{"formula": "L12 PtCo3", "xc": "WC", "magnetization M [μB per atom]": 1.38}
{"formula": "PbInN", "sg": "P4/nmm, no. 129", "xc": "HSE06", "remark": "doubtful: it includes the strain energy of another functional's geometry", "E_f [eV atom⁻¹]": 0.60}
{"formula": "antifluorite K2ReCl6", "sg": "Fm-3m, no. 225", "xc": "PBEsol0", "remark": "not the ground state", "maximum site-projected spin moment [μ_B]": 2.593, "expt.": "ordered moment = 2.7 μB (for Re, neutron diffraction)"}
{"formula": "C6H4BrNO", "sg": "P2_1/c, no. 14", "xc": "rVV10", "remark": "doubtful", "conduction-band effective mass [m₀]": 5.19}
{"formula": "C18H10Cl2N2", "sg": "P2_1/c, no. 14", "xc": "SCAN", "remark": "doubtful: it includes the strain energy of another functional's geometry", "E_f [eV atom⁻¹]": -0.08}
{"formula": "VCo2Al", "sg": "P4/mmm, no. 123", "xc": "MACE-MPA-0 (machine-learned potential)", "remark": "without LO-TO splitting", "highest optical phonon frequency at Γ [cm-1]": 365}
{"formula": "Zr5TaSi4", "sg": "P4/m", "case": "-1.2% biaxial strain in the (001) plane", "xc": "PET-OMAD-S (machine-learned potential)", "E_strained − E_unstrained [meV per atom]": 3.733, "mean in-plane stress σ∥ (positive = tensile) [GPa]": -2.861}
{"formula": "Gd3Pt2AuIn3", "sg": "P-62m, no. 189", "xc": "v2-sregTM", "mean density of states in a window of roughly ±0.2 eV centred on EF [states/eV per atom]": 0.564, "spin polarization P close to the Fermi level [%]": -14.08, "maximum site-projected spin moment [μ_B]": 6.841}
{"formula": "Co4Al3Si", "sg": "P4/mmm, no. 123", "xc": "PBEsol+DMFT", "calculated band gap Eg [eV]": 0.00}
{"formula": "CdHfSi2O7", "sg": "C2, no. 5", "xc": "LAK", "E_f [eV atom⁻¹]": -3.07}
{"formula": "ordered Li0.5K0.5PbCl3", "sg": "R3, no. 146", "xc": "PBEsol", "ρ_calc [g/cc]": 3.901, "mean nearest-neighbor separation [Å]": 2.719, "lattice parameter along the a axis [Å]": 7.219, "cell parameter along the c axis [Å]": 19.04, "K-site bond length averaged over the 6 nearest neighbours [Å]": 3.075}
{"formula": "Ti2CrCoPt2Al2", "sg": "Pmmm", "xc": "AM05", "mean density of states in a window of roughly ±0.2 eV centred on EF [states/eV per atom]": 0.478, "spin polarization P close to the Fermi level [%]": 6.92, "maximum site-projected spin moment [μ_B]": 0.531}
{"formula": "WCo4Cu", "sg": "F-43m", "xc": "PBEsol+DMFT", "calculated band gap Eg [eV]": 0.00}
{"formula": "Nb2Se3", "sg": "P21/m", "case": "+1.2% biaxial strain in the (100) plane", "xc": "PBEsol+D3(BJ)-ATM", "V/N [A^3/atom]": 19.1, "expt.": "unstrained Nb2Se3 (P21/m): volume = 20.02 Å³/atom (diffraction)"}
{"formula": "Sr2PtCu", "sg": "P63/mmc", "case": "-3% biaxial strain in the (0001) plane", "xc": "PBEsol", "mean density of states in a window of roughly ±0.2 eV centred on EF [states/eV per atom]": 0.697, "E_strained − E_unstrained [meV per atom]": 19.36, "mean in-plane stress σ∥ (positive = tensile) [GPa]": -3.528}
{"formula": "Ca4Ni4Al", "sg": "C2/m, no. 12", "xc": "HSE06", "V/N [A^3/atom]": 20.7}
{"formula": "GeGaF5", "sg": "C2/c", "xc": "r2SCAN", "median photon energy of the optical transitions [eV]": 9.539}
{"formula": "B4P2BiSb", "sg": "P3m1, no. 156", "xc": "PET-OMAD-S (machine-learned potential)", "Hill-averaged shear modulus GH [GPa]": 83.02, "Young's modulus (Voigt–Reuss–Hill average) [GPa]": 202.8, "elastic constant C11 [GPa]": 239.1, "elastic constant C12 [GPa]": 71.14, "elastic constant C13 [GPa]": 43.35, "elastic constant C33 [GPa]": 298.9}
{"formula": "LaPtGe2Si", "sg": "I4mm, no. 107", "xc": "HISS", "V/N [A^3/atom]": 19.2}
{"formula": "Pb2MnO3", "sg": "P-3m1, no. 164", "xc": "PBEsol+DMFT", "largest persistent d-electron local moment in the paramagnet [μ_B]": 4.220, "maximum instantaneous local moment of a d shell [μ_B]": 4.312}
{"formula": "SrNi4O8", "sg": "R-3m, no. 166", "xc": "HSE06", "remark": "doubtful: it includes the strain energy of another functional's geometry", "E_f [eV atom⁻¹]": -1.27}
{"formula": "Zr2InN", "sg": "P63/mmc", "xc": "SevenNet-0 (machine-learned potential)", "E_f [eV atom⁻¹]": -1.09}
{"formula": "In3NAs2", "sg": "Imm2", "xc": "HSE06", "calculated band gap Eg [eV]": 0.00}
{"formula": "RaCrS2", "sg": "P4/nmm, no. 129", "case": "spins antiparallel between neighbouring (110) planes", "xc": "HSE06", "maximum site-projected spin moment [μ_B]": 3.468}
{"formula": "Pb2BiNbO6", "sg": "C2/m, no. 12", "xc": "MACE-MPA-0 (machine-learned potential)", "softest optical mode frequency at q = 0 (negative if unstable) [cm-1]": -45.14}
{"formula": "C26H16O2", "sg": "P2_1/c, no. 14", "case": "under 1.5 GPa pressure", "xc": "r2SCAN+D3(BJ)", "V/N [A^3/atom]": 8.7, "expt.": "C26H16O2 (P21/c) at ambient pressure: volume = 10.26 Å³/atom (296 K, diffraction)"}
{"formula": "CaLiBi", "sg": "P6_3/mmc, no. 194", "xc": "rev-vdW-DF2", "remark": "without LO-TO splitting", "highest optical phonon frequency at Γ [cm-1]": 380}
{"formula": "CoNiCu3", "sg": "Cm, no. 8", "case": "+3.6% shear deformation between [001] and [010]", "xc": "r2SCAN", "magnetization M [μB per atom]": 0.48}
{"formula": "BeAs2", "sg": "C2/c, no. 15", "case": "under 12 GPa pressure", "xc": "r2SCAN", "directionally averaged hole effective mass (harmonic mean) [m₀]": 0.188}
{"formula": "ordered Mg0.5Hg0.5SnP2", "sg": "I-4, no. 82", "xc": "PBEsol", "directionally averaged hole effective mass (harmonic mean) [m₀]": 0.138, "Hill-averaged shear modulus GH [GPa]": 27.98, "Young's modulus (Voigt–Reuss–Hill average) [GPa]": 73.19, "elastic constant C11 [GPa]": 87.46, "elastic constant C12 [GPa]": 52.13}
{"formula": "β-ZrSi", "sg": "Cmcm, no. 63", "case": "-2% [001] uniaxial strain", "xc": "r2SCAN+D3(BJ)", "V/N [A^3/atom]": 17.2, "expt.": "unstrained ZrSi (Cmcm): volume = 17.49 Å³/atom (diffraction)"}
{"formula": "C5H10N10O2", "sg": "P-1, no. 2", "case": "under 0.5 GPa pressure", "xc": "r2SCAN+D3(BJ)", "remark": "doubtful: the cell isn't fully relaxed", "V/N [A^3/atom]": 9.7, "expt.": "C5H10N10O2 (P-1) at ambient pressure: volume = 10.41 Å³/atom (100 K, diffraction)"}